{"formula": "Sn3CGe2", "sg": "No. 115", "case": "uniaxially strained by -0.75% along [001]", "xc": "DFT-r2SCAN", "volume [Å³/atom]": 24.0}
{"formula": "S", "sg": "No. 15", "case": "+0.75% biaxial strain parallel to (100)", "lab value": "unstrained S (Fddd): volume = 25.76 Å³/atom (298 K, diffraction)", "xc": "HSE06+D3", "volume [Å³/atom]": 28.2}